Computed values

When AuCdI3 (C2/m) is calculated with vdW-DF2, the volume per atom is 39.9 Å3/atom.
We ran ωB97X on AsCa5P7 (Cm) and found that its theoretical direct band gap is 6.327 eV.
We ran DFT-r2SCAN on Cu2FeS4Si (I-42m) (remark: not the ground state) and found that its enthalpy of formation is -0.60 eV per atom.
We ran B3LYP on NaScSe2 (R3m) (constrained to the ScAgSe2 lattice) and found that its theoretical band gap E_g is 2.91 eV.
When H6HfK2 (P-62m) is calculated with DFT-PBEsol, the theoretical band gap E_g is 3.69 eV.
When AsAuSr2 (R-3m) is calculated with DFT-HSE06, the theoretical band gap E_g is 0.64 eV.
When Cr7V3W2 (Immm) is calculated with DFT-PBEsol, the volume per atom is 12.3 Å3/atom.
We ran DFT-HSE06 on Ag2As5Ge2PSi2 (P1) and found that its volume per atom is 22.5 Å3/atom.
We ran DFT-PBEsol on Al2AsGa2Sb3 (P3m1) (-1% biaxial strain parallel to (11-20)) (remark: without LO-TO splitting) and found that its maximum zone-center phonon frequency (no LO-TO splitting) is 334 cm^-1.
We ran HSEsol on AgNb5 (Cmmm) (+1.5% uniaxial strain parallel to [100]) and found that its theoretical band gap E_g is 0.00 eV.
We ran DFT (LDA) on Ba2HgGe (Fm-3m) (on the lattice of Sr2HgGe) and found that its near-Fermi-level density of states (DOS, window half-width ≈ 0.2 eV) is 0.163 states/eV per atom and its mean Fermi speed is 4.120 10⁵ m/s.
When Co4GeMn3 (I4/mmm) (-0.8% biaxial strain parallel to (100)) is calculated with DFT-r2SCAN, the volume per atom is 11.4 Å3/atom.
When GeIn4S2SiTe4 (Amm2) is calculated with DFT-PBEsol, the near-Fermi-level density of states (DOS, window half-width ≈ 0.4 eV) is 0.397 states/eV per atom.
When Ag5Sn (P-62m) (+1% biaxial strain in the (0001) plane) is calculated with optB86b-vdW, the near-Fermi-level density of states (DOS, window half-width ≈ 0.2 eV) is 0.326 states/eV per atom.
We ran DFT-r2SCAN on HfHgPd (P4/nmm) and found that its frequency of the lowest Γ-point optical mode (negative values denote imaginary frequencies) is 50.27 cm^-1.
When Cu2InRh (P4/mmm) (+1.2% uniaxial strain parallel to [001]) is calculated with SevenNet-l3i5 (machine-learned potential), the strain-induced change in total energy is 0.420 meV per atom and the uniaxial stress σ (positive in tension) is 0.772 GPa.
We ran DFT-r2SCAN on 3C-AlN and found that its cell length a is 4.367 Å, its volumetric mass density is 3.269 g/cc, its mean nearest-neighbour (NN) spacing is 1.891 Å and its average distance d_avg from Al to the 4 nearest atoms is 1.891 Å. Experiment gives it a = 4.37 Å (zincblende). Experiment gives AlN (wurtzite, P63mc) a density of 3.27 g/cm³ (ceramic).
We ran GFN1-xTB (tight binding) on Pb3HgSe3Te (R3m) (remark: without LO-TO splitting) and found that its maximum zone-center phonon frequency (no LO-TO splitting) is 195 cm^-1.
When Se2Te5Zn7 (C2/m) is calculated with DFT-PBEsol, the mean bond length between the Zn site and its 6 nearest neighbours is 2.901 Å.
When Cd2GaZr (I4/mmm) is calculated with DFT-r2SCAN, the near-Fermi-level density of states (DOS, window half-width ≈ 0.2 eV) is 0.785 states/eV per atom and the mean Fermi speed is 4.468 10⁵ m/s.
When BaMg2PAs (P3m1) is calculated with DFT-PBEsol, the theoretical band gap E_g is 1.02 eV.
When Pb3SSnTe3 (R3m) (+1% uniaxial strain parallel to [0001]) is calculated with DFT-PBEsol (remark: without LO-TO splitting), the maximum zone-center phonon frequency (no LO-TO splitting) is 181 cm^-1.
We ran DFT-HSE06 on N2SeZr2 (P-3m1) and found that its theoretical band gap E_g is 1.16 eV.
We ran DFT-PBEsol on Ca4F5H3 (P-43m) and found that its static dielectric constant is 8.4.
When SnPtS2Se2 (P-3m1) (-2% biaxial strain in the (0001) plane) is calculated with rVV10, the strain-induced change in total energy is 7.231 meV per atom and the half-trace of the in-plane stress tensor (compression negative) is -2.526 GPa.
We ran AM05 on I2O2Sr2Zn (C2/m) and found that its theoretical direct band gap is 3.537 eV.
We ran DFT-PBEsol on ScInCO (R-3m) and found that its volume per atom is 13.7 Å3/atom.
When Hf4InMgNb4 (Cmmm) is calculated with DFT-r2SCAN (remark: without LO-TO splitting), the maximum zone-center phonon frequency (no LO-TO splitting) is 257 cm^-1.
When AuKS (Cmcm) is calculated with DFT-PBEsol (remark: without LO-TO splitting), the maximum zone-center phonon frequency (no LO-TO splitting) is 330 cm^-1.
We ran SevenNet-l3i5 (machine-learned potential) on CsRb2ScP2O8 (P-3m1) and found that its c44 is 23.14 GPa, its ν_H is 0.284, its longitudinal sound velocity v_l (polycrystalline) is 4.941 km s⁻¹, its transverse sound velocity v_t of the polycrystalline aggregate is 2.713 km s⁻¹ and its Debye temperature from elastic constants is 356.5 K.
We ran LAK on Al4InN5 (R-3m) (-0.8% biaxial strain parallel to (0001)) and found that its theoretical band gap E_g is 4.02 eV. In experiments on Al0.8In0.2N (alloy, P63mc), the band gap is 4.44 eV (film, in the basal plane, 300 K, spectroscopic ellipsometry).
We ran DFT-r2SCAN on Ag4Ge2S4SeTe (Cm) and found that its enthalpy of formation is -0.26 eV per atom.